Computed values

Q: What does PBEsol give for Ru₂NiAl₂ in No. 107 (-2.4% uniaxial strain parallel to [001])?
A: The volume is 13 Å³/atom.

Q: What does r2SCAN give for AlNi in No. 12 ((001)-plane biaxial strain: +3%)?
A: The average DOS within approximately ±0.2 eV of the Fermi level is 0.428 states/eV per atom, the strain-induced change in total energy is 21.13 meV atom⁻¹ and the average in-plane stress (σ_xx + σ_yy)/2 (tensile > 0) is 8.602 GPa.

Q: What does PET-MAD-S 1.6 (machine-learned potential) give for KCuSe in No. 194?
A: The volume is 24 Å³/atom.
Measurements on KCuSe (P63/mmc) find a volume of 24.06 Å³/atom (diffraction).

Q: What does r²SCAN+D3(BJ)-ATM give for Li₂GeO₃ in No. 44 (remark: doubtful: it includes the strain energy of another functional's geometry)?
A: The ΔH_f is -2.1 eV/atom.

Task: estimate the r2SCAN result for TiNi₃SiGe in No. 187 (P = 6 GPa).
Answer: a-axis lattice constant 4.104 Å, lattice parameter c 4.951 Å, calculated density 7.465 g/cm³, average distance from each atom to its closest neighbor 2.386 Å, minimum first-shell distance around Ge 2.369 Å and maximum distance from Ge to its first-shell neighbors 2.687 Å

Task: estimate the HSE06 result for Li₂MgSiS₄ in No. 82 ((001)-plane biaxial strain: +1%).
Answer: calculated band gap E_g 4.5 eV

Q: What does PBEsol give for Rh₈Ge in No. 139 ((110)-plane biaxial strain: +1.5%)?
A: The volume is 14 Å³/atom.

Task: estimate the SevenNet-0 (machine-learned potential) result for TiNbF₆ in No. 225.
Answer: B_0 97 GPa

Task: estimate the HSE06 result for CaHfN₂O₈ in No. 147.
Answer: calculated band gap E_g 5.5 eV

Task: estimate the MEAM (force field) result for Pd₃Ni₁₃ in No. 187 (P = 10 GPa).
Answer: volume 11 Å³/atom

Task: estimate the rVV10 result for LiAgPb₂S₃ in No. 8.
Answer: harmonic mean of the directional hole effective masses 0.583 mₑ

Q: What does PBEsol give for AgHg₂InSe₂S₂ in No. 42?
A: The volume is 26 Å³/atom.